DFT results

[PBEsol] rock-salt YbS in Fm-3m: energy of formation = -2.22 eV per atom [experiment: formation enthalpy -97.9 kcal/mol (298 K)]
[PBE0] NiCeC2 in Amm2: spin moment of Ce = 0.97 μB [experiment: ordered moment 0.25 μB (orthorhombic NiCeC2 type, for Ce, neutron diffraction)]
[optB88-vdW] CaZn2N2 in P-3m1: energy of formation = -0.57 eV per atom
[HSE06+D3] A15 SnV3 in Pm-3n: energy of formation = -0.42 eV per atom [experiment: formation enthalpy -0.173 eV/atom (cubic, 298 K)]